Computed values

GGA-PBE run on ordered CuIn0.5Ga0.5Se2 in No. 82 finished: volume per atom = 24.0 Å³/atom
vdW-DF-C09 run on Ge2SbGaTe5 in No. 156 finished: volume per atom = 28.4 Å³/atom
r²SCAN run on Cd4TeSeS2 in Cm finished: volume per atom = 28.6 Å³/atom
revPBE run on cubic boron nitride finished: volume per atom = 6.0 Å³/atom; vs measured: volume 5.91 Å³/atom (diffraction)